Simulation summary

According to DFT (PBE), FeCo₃B₄ (iron cobalt boride) in #6 (+1% uniaxial strain along [001]) has an atomic volume of 7.8 Å3/atom.

According to SevenNet-0 (machine-learned potential), B2 LuAu (+3% biaxial strain in the (001) plane) has an atomic volume of 22.4 Å3/atom. As measured, unstrained LuAu (Pm-3m) has a volume of 21.35 Å³/atom (diffraction).

At the MACE-MPA-0 (machine-learned potential) level, HfTi3Si4 in P21/m (+3% biaxial strain in the (001) plane) shows an atomic volume of 16.1 Å3/atom.

At the DFT (PBEsol) level, MnS (manganese sulfide) in #119 (-2% biaxial strain in the (001) plane) shows an atomic volume of 19.1 Å3/atom. Measurements on unstrained MnS (F-43m) find a volume of 21.95 Å³/atom (diffraction).

At the PET-OMAD-S (machine-learned potential) level, ScAlP₂ (scandium aluminum phosphide) in #166 shows an atomic volume of 17.1 Å3/atom.

According to DFT (PBE), Cu₆PbSb (copper lead antimonide) in #123 has an atomic volume of 15.3 Å3/atom.

According to r2SCAN+rVV10, InS (indium sulfide) in #12 has an atomic volume of 23.5 Å3/atom. In the lab, InS (Pnnm) shows a volume of 23.29 Å³/atom (diffraction).

According to PBE+D3(BJ), Sb₂S₃ in #12 has an atomic volume of 23.8 Å3/atom. When Sb2S3 (Pnma) is measured, the volume is 24.38 Å³/atom (293 K, diffraction).

According to PBE+D3(BJ), V3S4Se2 in P-3m1 (+0.5% uniaxial strain along [11-20]) has an atomic volume of 17.1 Å3/atom.

According to SevenNet-0 (machine-learned potential), the Cu-Fe-Sn compound Cu₂FeSn in #38 has an atomic volume of 14.2 Å3/atom.

According to GFN1-xTB (tight binding), Ge7Si3 in R3m (at 2 GPa) has an atomic volume of 23.0 Å3/atom.

At the rigid-ion Morse (force field) level, α-quartz GeO₂ in #152 shows an atomic volume of 16.6 Å3/atom. In experiments on GeO2 (P3121), the volume is 13.54 Å³/atom (298 K, diffraction).